DFT (PBE) gives LuSbN2F2 (space group No. 115) a V/N of 12.9 Å^3/atom.

DFT (PBE) gives ordered Hf0.25Zr0.5Ti0.25Si (space group No. 6) (-1% biaxial strain in the (001) plane) a V/N of 16.7 Å^3/atom.

Experimentally, unstrained MgTa2O6 (P42/mnm) has a volume of 11.38 Å³/atom (diffraction). DFT (PBEsol) predicts that MgTa2O6 (space group No. 136) (-1.6% uniaxial strain along [001]) has a V/N of 11.3 Å^3/atom.

r2SCAN meta-GGA predicts that NbCrCSi (space group Pmm2) has a V/N of 12.4 Å^3/atom.

In experiments on HfO2 (P21/c), the volume is 11.53 Å³/atom (diffraction). DFT (PBE) predicts that HfO2 (space group P42/nmc) has a V/N of 11.4 Å^3/atom.

MACE-MPA-0 (machine-learned potential) gives ZrVN2 (space group No. 123) (remark: not the ground state) a V/N of 10.8 Å^3/atom.

DFT (PBEsol) gives ordered TiSi0.5Ge0.5 (space group No. 187) (+1% biaxial strain in the (11-20) plane) a V/N of 17.0 Å^3/atom.

Experiment gives Li2MnF6 (P-3m1) a volume of 10.44 Å³/atom (diffraction). DFT (PBEsol) predicts that Li2MnF6 (space group No. 65) has a V/N of 10.8 Å^3/atom.

DFT (PBE) predicts that Ag3Cu3Al2 (space group No. 166) has a V/N of 15.0 Å^3/atom.

DFT (PBE) gives IrIn (space group No. 221) (+1% biaxial strain in the (001) plane) a V/N of 17.2 Å^3/atom.

DFT-LDA gives Cs2FeAsI (space group No. 46) a V/N of 34.4 Å^3/atom.

PBE+D3(BJ) gives ZrMo2ReS8 (space group P3m1) (-1.2% biaxial strain in the (0001) plane) a V/N of 17.9 Å^3/atom.

DFT (PBE) predicts that ordered Mg0.5Cd0.25Zn0.25S (space group No. 99) has a V/N of 18.4 Å^3/atom.

DFT (PBEsol) predicts that L12 Co3Pt has a V/N of 11.7 Å^3/atom.

PBE+U predicts that Ba3CdCrO6 (space group No. 167) has a V/N of 16.1 Å^3/atom.

DFT (PBEsol) gives ScSi2NbTe8 (space group No. 8) a V/N of 26.9 Å^3/atom.

GFN1-xTB (tight binding) predicts that W4S3Se5 (space group P3m1) (+0.75% uniaxial strain along [0001]) has a V/N of 18.2 Å^3/atom.

DFT (PBE) gives Na6GeS (space group No. 187) a V/N of 26.0 Å^3/atom.

CHGNet 0.3.0 (machine-learned potential) predicts that La2CoNi (space group No. 160) (remark: doubtful: it relaxed to a cell whose proportions differ from the given one's by over 8%) has a V/N of 25.5 Å^3/atom.

PET-MAD-S 1.6 (machine-learned potential) gives Sc2GaN3 (space group No. 164) a V/N of 10.6 Å^3/atom.

DFT (PBEsol) gives B2AsSb (space group No. 25) a V/N of 15.6 Å^3/atom.

MACE-MPA-0 (machine-learned potential) predicts that CoAg (space group No. 166) (at 9 GPa) has a V/N of 13.8 Å^3/atom.

DFT (PBEsol) predicts that ZrPbS (space group No. 129) (-1.5% biaxial strain in the (001) plane) has a V/N of 20.9 Å^3/atom.

r2SCAN meta-GGA gives WTaRh3Al7 (space group No. 149) a V/N of 14.9 Å^3/atom.

r2SCAN meta-GGA gives FeSi-type CoSi (at 12 GPa) a V/N of 10.1 Å^3/atom.

DFT (PBE) gives Sr2HfSnO6 (space group P4/mmm) (at 1.5 GPa) a V/N of 13.9 Å^3/atom.

DFT-LDA predicts that NbPtS2Se2 (space group No. 12) has a V/N of 20.0 Å^3/atom.

r2SCAN meta-GGA gives ordered Sn0.5Ge0.5O2 (space group No. 13) a V/N of 10.4 Å^3/atom.

MACE-MPA-0 (machine-learned potential) gives CoPd (space group No. 221) a V/N of 13.7 Å^3/atom.

DFT (PBEsol) predicts that TiMo (space group No. 166) (at 6 GPa) has a V/N of 15.2 Å^3/atom.

Experimentally, NaMgSb (P4/nmm) has a volume of 27.57 Å³/atom (diffraction). MACE-MPA-0 (machine-learned potential) predicts that NaMgSb (space group P4/nmm) has a V/N of 27.7 Å^3/atom.

Experimentally, LiTiS2 (P-3m1) has a volume of 16.03 Å³/atom (diffraction). DFT-LDA gives layered LiTiS2 (space group No. 164) a V/N of 14.7 Å^3/atom.